Lattice constant c: calculated and measured

Na6CoSe4 (P63mc). Calculations give 7.122 Å with DFT-r2SCAN. Measurements give 7.167 Å (Na6ZnO4 type).

GdCuOSe (P4/nmm). Calculations give 8.569 Å with DFT-PBEsol. Measurements give 8.743 Å, 8.723 Å (powder X-ray diffraction), 8.707 Å and 8.677 Å.

GeAs2Te4 (R-3m). Calculations give 40.23 Å with rVV10, 40.35 Å with r2SCAN+rVV10 and 39.6 Å with rev-vdW-DF2. Measurements give 40.38 Å (trigonal).

ThCl4 (I41/amd). Calculations give 7.601 Å with DFT-r2SCAN. In the lab it is 7.483 Å (β), 7.468 Å (tetragonal) and 7.465 Å (diffraction).

SmTl9Te6 (I4/m). Calculations give 13.1 Å with DFT-PBEsol. Experiment gives 13.064 Å (295 K, powder X-ray diffraction).

Mg2Ga5 (I4/mmm). Calculations give 7.059 Å with DFT-r2SCAN and 7.103 Å with DFT-PBEsol. Experiment gives 7.111 Å (Mg2Ga5 type, tI28).

Ba2MnB6O12 (R-3). Calculations give 17.39 Å with PBE+U. Experiment gives 16.949 Å (diffraction structure determination).

ZnS (P3m1). Calculations give 62.25 Å with DFT-r2SCAN. Experiment gives 62.6 Å (diffraction).

CsAuBr3 perovskite (I4/mmm). Calculations give 11.81 Å with DFT-PBE. Experiment gives 11.308 Å (tetragonal distorted perovskite, powder X-ray diffraction).

Mg2Al2Se5 (P-3m1). Calculations give 16.13 Å with HSE06+D3 and 15.98 Å with r2SCAN+D3(BJ). Experiment gives 16 Å.

YPtSn (P-62m). Calculations give 4.017 Å with DFT-r2SCAN. Experiment gives 3.992 Å (Fe2P type).

SrIn2As2 (P63/mmc). Calculations give 17.74 Å with DFT (LDA), 18.31 Å with DFT-PBE and 18.21 Å with PBE0. Experiment gives 18.11 Å (hexagonal EuIn2P2 type, single crystal, 200 K, single-crystal X-ray diffraction) and 18.067 Å (hexagonal).